We ran LDA on TaW3Si8 (Pmmm) and found that its density of states within about 0.4 eV of the Fermi level is 0.217 states/eV per atom.

When ScInN2 (Pmmn) is calculated with PBEsol, the mean electronic relative permittivity is 9.285 and the long-wavelength refractive index (mean over directions) is 3.047.

We ran PBE on Sb substituting for Zn (site 1 of 2) in CdZnS2 (P3m1) (1 in 8) (remark: doubtful: the moment doesn't fit the electron count, so bands are partly filled on this k-mesh) and found that its calculated widest gap near the Fermi level is 0.677 eV and its calculated gap between filled and empty levels is 0.000 eV.

When the (100) theta-Al₂O₃ surface (C2/m) (film thickness 22.9 Å) is calculated with PBEsol, the calculated smallest direct gap is 4.575 eV. In experiments on bulk Al2O3 (sapphire, R-3c), the band gap is 9.0 eV.

When an In-on-Sn substitution in trigonal SnTe₄Zr (P3̄m1) (1 out of 4) is calculated with r²SCAN+D3(BJ), the density of states within about 0.4 eV of the Fermi level is 0.330 states/eV per atom.

When a neutral missing S atom in wurtzite SZn (P6₃mc) (36-atom host supercell) is calculated with PBEsol, the calculated widest gap near the Fermi level is 1.965 eV and the calculated gap between filled and empty levels is 1.965 eV. Experimentally, undoped SZn (2H, P63mc) has a band gap of 3.91 eV (2 K, gap at Gamma).

We ran PBE on the (110) zinc blende GaP surface (F4̄3m) (film thickness 11.7 Å) and found that its ionization potential is 5.3 eV. When the (110) surface of GaP (F-43m) is measured, the ionisation energy is 6.01 eV ((110) face).

When the (010) orthorhombic Ga₃P₂Sb surface (Imm2) (film thickness 18.2 Å) is calculated with HSE06, the electron affinity is 3.8 eV.

We ran PET-OMat-S (machine-learned potential) on tetragonal InSSe₃Zn₃ (P4/mmm) and found that its elastic Debye temperature is 287.2 K.

When the (101̄0) wurtzite TeZn surface (P6₃mc) (film thickness 11.3 Å) is calculated with WC, the ionization potential is 5.3 eV. Experiment gives TeZn (F-43m) an ionisation energy of 5.79 eV.

When monoclinic Ga₄O₈Sn (C2/m) is calculated with PBEsol, the bulk modulus is 154 GPa.

We ran PBEsol on the (100) tetragonal BrClTi surface (P4/nmm) (film thickness 6.9 Å) and found that its electron affinity is 3.7 eV.

When cubic PbSn₃Te₄ (Pm3̄m) is calculated with MACE-MPA-0 (machine-learned potential), the highest zone-centre vibration of the computed cell is 78.93 cm⁻¹.

When a neutral missing O atom (next to 1 Al and 3 Ga) in trigonal Al₂GaInO₆ (P3̄m1) (30-atom cell, chemical potentials of the pure elements) is calculated with LDA (remark: doubtful: it includes the strain energy of another functional's geometry), the defect formation energy is 5.9 eV.

We ran PBE on neutral Al on the Ga site (6-fold site) in monoclinic AlGa₂InO₆ (Cm) (30-atom host supercell) and found that its calculated widest gap near the Fermi level is 1.980 eV and its calculated gap between filled and empty levels is 1.980 eV.

We ran LDA on the (100) surface of TiNbO4 (I-4m2) (7.8 Å film) and found that its work function is 4.0 eV.

When monoclinic C₁₀GeSi₈Sn (Pm) is calculated with GFN1-xTB (tight binding), the hole mass (harmonic mean over directions) is 1.200 m_e, the shear modulus (Hill average) is 125.0 GPa, the Young's modulus (Hill average) is 309.3 GPa, the highest zone-centre vibration of the computed cell is 817.2 cm⁻¹ and the energy of mixing from SnSi4C5 and GeSi4C5 in the R3m structure is -6.242 meV/atom.

We ran r²SCAN+rVV10 on Ge substituting for Al in AlIn3N4 (P-43m) (1 in 4) (remark: doubtful) and found that its substitution energy is 2.8 eV.

We ran PBEsol on the (010) orthorhombic HfNbO₈Ta₂ surface (Imm2) (film thickness 10.5 Å) (remark: doubtful: it includes the strain energy of another functional's geometry) and found that its surface energy is 0.9 J/m².

We ran LDA on a neutral missing Ge atom (site 2 of 3) in rhombohedral ordered Ge₀.₈₇₅Si₀.₁₂₅ (R3) (32-atom simulation cell, Si-rich chemical potentials) and found that its defect formation energy is 1.2 eV.

We ran PET-MAD-S 1.6+D3(BJ) (machine-learned potential) on the (111) antifluorite Li₂Te surface (film thickness 7.4 Å) and found that its surface energy is 0.4 J/m².

When a neutral missing Se atom (next to 3 Hg and 1 Mg) in trigonal ordered Mg₀.₅Hg₀.₅Se (P3m1) (36-atom cell, chemical potentials of the pure elements) is calculated with PBEsol (remark: doubtful: it includes the strain energy of another functional's geometry), the defect formation energy is 1.5 eV.

We ran LDA on monoclinic Cr₅Te₈ and found that its density of states within about 0.4 eV of the Fermi level is 0.443 states/eV per atom, its spin polarisation near the Fermi level is 56.35 % and its largest spin moment on one atom is 2.925 μB.

We ran PBE+D3(BJ) on the (001) orthorhombic AuIn₄ surface (Ccce) (film thickness 6.4 Å) and found that its density of states within about 0.2 eV of the Fermi level is 0.533 states/eV per atom.

When monoclinic CoIrPt₆Si₈ (Cm) is calculated with PET-OMat-S (machine-learned potential), the energy of formation is -0.7 eV per atom.

When the (110) half-Heusler BiNiY surface (film thickness 9.0 Å) is calculated with r2SCAN, the ionization potential is 3.5 eV.

We ran MACE-MPA-0 (machine-learned potential) on orthorhombic Ag₂CuSn (Pmn2₁) (remark: without LO-TO splitting) and found that its top optical phonon is 150 cm⁻¹.

When Ti2HfSnS8 (C222) is calculated with PET-OMAD-S (machine-learned potential), the energy of formation is -1.0 eV per atom.

When a N-on-C substitution (next to 6 Nb) in trigonal AlCNbTi (P3̄m1) (25% N doping) is calculated with PBE, the density of states within about 0.4 eV of the Fermi level is 0.369 states/eV per atom.

When rhombohedral Ag₃PdZn₄ (R3̄m) is calculated with PBEsol, the energy of formation is -0.1 eV per atom.

We ran PBEsol on the (100) orthorhombic GeN₂Zn surface (Pna2₁) (film thickness 10.9 Å) and found that its mean distance to the nearest neighbour is 1.851 Å, its distance between the film's outermost nuclei is 9.341 Å and its shortest distance between two atoms is 1.755 Å.

We ran PBE+D3(BJ) on a two-dimensional crystal of ordered AlTe₀.₅Se₀.₅ (remark: doubtful) and found that its ionization potential is 5.4 eV.